Simulation summary

According to HSE06@PBE, a sheet of GeSe has an E_vac − E_CBM of 3.06 eV.
According to PBE0@PBE, an ultrathin sheet of GaS (gallium monosulfide) [R3m] (1 ML) has an E_vac − E_CBM of 3.19 eV.
According to PBEsol, the (111) surface of diamond cubic Si [Fd-3m] (19.0 Å film, hydrogen-capped) has an E_vac − E_CBM of 3.76 eV.
At the HSE06@PBE level, the (010) facet of Al2GaAs3 [Imm2] (t_film = 18.3 Å) shows an E_vac − E_CBM of 3.93 eV.
According to PBE, a sheet of HfZrS2Se2 [Cm] (2 layers) has an E_vac − E_CBM of 5.17 eV.
At the PBEsol level, the (110) surface of cubic BAs [F-43m] (11.8 Å film) shows an E_vac − E_CBM of 5.05 eV.
According to r2SCAN, a neutral W vacancy in a sheet of WSSe (36-atom cell) (remark: doubtful) has an E_vac − E_CBM of 4.81 eV.
According to r2SCAN, the (110) surface of zinc-blende GaAs [F-43m] (6.0 Å film) has an E_vac − E_CBM of 4.78 eV. When the (110) surface of GaAs (F-43m) is measured, the electron affinity is 4.07 eV (single crystal, (110) face, photoelectric threshold minus gap).
According to PBE+D4, the (110) facet of ZB indium monophosphide (t_film = 18.7 Å) has an E_vac − E_CBM of 4.28 eV. Measurements on it find an electron affinity of 4.4 eV ((110) face, derived from the photoelectric threshold).
At the HSE06@PBE level, a sheet of Ge2SeTe [P21/m] (1 layer) shows an E_vac − E_CBM of 3.46 eV.
According to PBE, the (010) facet of ordered Hf0.5Zr0.5O2 [Cmmm] (t_film = 10.4 Å) has an E_vac − E_CBM of 4.17 eV.
At the LDA level, an ultrathin sheet of ordered Sn0.5Ge0.5Se2 [C2/m] (1 ML) shows an E_vac − E_CBM of 5.71 eV.
According to PBE, the (010) facet of Ta2O5 (tantalum(V) oxide) [Pmmn] (t_film = 13.1 Å) has an E_vac − E_CBM of 4.56 eV. Experimentally, Ta2O5 (phase not stated) has an electron affinity of 3.3 eV.
At the rSCAN level, the (11-20) facet of SnGe2SeTe2 [P3m1] (t_film = 8.5 Å) shows an E_vac − E_CBM of 4.12 eV.
According to PBE+D3, the (001) facet of BaCO3 (barium carbonate) [Pnma] (t_film = 17.8 Å) has an E_vac − E_CBM of 0.44 eV.
At the HSEsol level, the (11-20) facet of InCu2AlO4 [P-3m1] (t_film = 4.7 Å) shows an E_vac − E_CBM of 3.84 eV.